Formula; Symmetry; System; Theory; Remark; net magnetization [μB per atom]; measured
trigonal FePtNi intermetallic; P3m1; -0.5% equibiaxial strain in (0001); WC; -; 1.2; -
rhombohedral Ti4FeIr2Ni intermetallic; R-3m; -; DFT (PBE); -; 0.1; -
cubic TiCo intermetallic; Pm-3m; at 4 gigapascals; r2SCAN meta-GGA; doubtful; 0.4; -
cubic PdFe intermetallic; Pm-3m; -; PW91; not the ground state; 1.7; Fe0.5Pd0.5 (alloy, Fm-3m): saturation moment per atom 1.586 μB
rhombohedral CuO6Si2Zn; R3; -; DFT (PBEsol); -; 0.1; -
rhombohedral NaCrSe2 (sodium chromium selenide); R-3m; applied [0001]–[1-100] shear of +1.5%; DFT (PBEsol); -; 0.8; unstrained NaCrSe2 (R-3m): saturation moment per atom 0.75 μB (single crystal, in a saturating field, 2 K, SQUID magnetometry)
orthorhombic RuIr2NbO8 (ruthenium iridium niobium oxide); Cmm2; uniaxial strain ∥ [001]: +1.6%; r2SCAN meta-GGA; -; 0.1; -
monoclinic Co2AgPd intermetallic; P2/m; AFM, alternating (001) planes; DFT (PBEsol); -; 0.0; -
monoclinic CoPtNi2 intermetallic; P2/m; -; r2SCAN+rVV10; -; 1.0; -
trigonal CNVZr; P3m1; -; RPBE; -; 0.1; -
rhombohedral chromium(III) sulfide; R-3; -; HSE03; -; 0.0; -
trigonal S3Se3Sn2V; P3m1; -2% equibiaxial strain in (0001); PBE+D3(BJ); -; 0.1; -
orthorhombic BCsNiO3; P212121; -; r2SCAN meta-GGA; -; 0.0; -
L12-ordered NiPt3; -; -3.6% equibiaxial strain in (110); PBE+rVV10L; -; 0.0; -
hexagonal Mn3Fe3GaBi intermetallic; P-6m2; -; DFT (PBEsol); -; 1.5; -
ScBi2FeO6; R3; -; SCAN; -; 0.5; -
cubic MnCo3 intermetallic; Pm-3m; cell parameters taken from IrCo3; DFT (PBE); -; 1.8; unstrained Co0.75Mn0.25 (alloy, Fm-3m): saturation moment per atom 0.5 μB (magnetisation)
trigonal MnFe2 intermetallic; P-3m1; +0.75% equibiaxial strain in (10-10); DFT (PBE); -; 1.7; -
orthorhombic Fe2CuAl intermetallic; Pmmm; -; DFT (PBE); -; 1.1; Fe2CuAl (F-43m): saturation moment per atom 0.825 μB (polycrystal, 5 K, SQUID magnetometry at 5 T)
monoclinic Co2PtNi intermetallic; C2/m; +3.6% (001) biaxial strain, out-of-plane dimension fixed; DFT (PBEsol); -; 1.1; -
cubic PtFe intermetallic; Pm-3m; at 7.5 gigapascals; PW91; -; 1.7; PtFe (L1_0, P4/mmm) at ambient pressure: saturation moment per atom 1.7 μB (approximate value, magnetometry)
NiO (nickel oxide); -; freestanding sheet; WC; -; 0.5; -
orthorhombic AsFeNaO4; Pnma; -; r2SCAN meta-GGA; not the ground state; 0.6; -
monoclinic ZrCu3O4 (zirconium copper oxide); P2/m; at 1.5 gigapascals; SCAN; -; 0.1; -